We ran PBE on spinel CdIn$_{2}$O$_{4}$ (Fd-3m) and found that its enthalpy of formation is -1.44 eV atom⁻¹.
When rock-salt KBr (Fm-3m) is calculated with HSEsol, the electronic dielectric constant is 2.47. Experiment gives it an electronic permittivity of 2.3.
We ran HSE06 on Cs$_{2}$Hg$_{6}$S$_{7}$ (P4$_{2}$nm) and found that its cell parameter a is 14.194 Å and its unit cell dimension c is 4.214 Å. Measurements on it find a = 14.063, c = 4.189 Å (tetragonal, 215 K).
We ran optB88-vdW on 1T-VSe$_{2}$ (P-3m1) and found that its bulk modulus K is 38 GPa. When it is measured, the bulk modulus is 46.5 GPa (1T trigonal, 300 K, high-pressure powder x-ray diffraction).
When seligmannite (PbCuAsS$_{3}$) is calculated with r2SCAN+D3, the low-frequency dielectric constant is 19.5. In the lab, PbCuAsS3 (Pmn21) shows a static permittivity of 40 (seligmannite, 295 K, at 2 GHz).
When BiCuOSe (P4/nmm) is calculated with vdW-DF-cx, the cell volume per atom is 17.0 A^3/atom.
We ran revPBE on Na$_{2}$ZnSn$_{2}$S$_{6}$ (Fdd2) and found that its cell volume per atom is 28.1 A^3/atom. In the lab, it shows a volume of 25.28 Å³/atom (293 K, diffraction).
We ran PBEsol, harmonic, on the crystal relaxed again in that on hcp Zn (P6$_{3}$/mmc) (remark: the same as without the splitting, since it has no polar mode) and found that its NAC-corrected ω$_{max}$ at Γ is 158 cm⁻¹.
We ran vdW-DF-cx on Fe$_{3}$Al$_{2}$Si$_{4}$ (Cmcm) and found that its cell volume per atom is 12.3 A^3/atom. In experiments on it, the volume is 12.81 Å³/atom (293 K, diffraction).
We ran revPBE+D3 on half-Heusler ZrCoSb and found that its enthalpy of formation is -0.83 eV atom⁻¹.
When β-AgI (P6$_{3}$mc) is calculated with BEEF-vdW, the enthalpy of formation is -0.28 eV atom⁻¹. In the lab, it shows a formation enthalpy of -62 kJ/mol (at 298 K, from a thermochemical table).
We ran HSE06 on CsOH (Cmc2$_{1}$) and found that its theoretical minimum direct energy gap is 5.26 eV.
We ran B3LYP on rutile CrO$_{2}$ (P4$_{2}$/mnm) and found that its cell volume per atom is 9.5 A^3/atom. As measured, CrO2 (P42/mnm) has a volume of 9.50 Å³/atom (diffraction).
When Li$_{2}$CdGeS$_{4}$ (Pmn2$_{1}$) is calculated with PBEsol, the cell volume per atom is 20.9 A^3/atom. When it is measured, the volume is 21.10 Å³/atom (296 K, diffraction).
We ran AM05 on scheelite CaWO$_{4}$ and found that its polycrystalline shear modulus G is 31.7 GPa, its isotropic Young's modulus is 83.5 GPa, its polycrystalline Poisson's ratio ν is 0.316, its C$_{11}$ is 136 GPa, its C$_{12}$ is 59.1 GPa and its C$_{13}$ is 43.6 GPa. As measured, it has a shear modulus of 37.23 GPa (tetragonal, 293 K, Hill average of measured adiabatic single-crystal elastic constants), a Young's modulus of 96 GPa, a Poisson's ratio of 0.31 (tetragonal, 293 K, Hill average of measured adiabatic single-crystal elastic constants), a C11 of 141 GPa (scheelite, single crystal, 298 K), a C12 of 55.4 GPa (single crystal, 293 K) and a C13 of 50.4 GPa (single crystal, 293 K).
We ran r2SCANh on post-perovskite CaPtO$_{3}$ and found that its polycrystalline shear modulus G is 84.7 GPa, its isotropic Young's modulus is 219 GPa, its polycrystalline Poisson's ratio ν is 0.293, its C$_{11}$ is 393 GPa, its C$_{12}$ is 105 GPa and its C$_{13}$ is 70.6 GPa.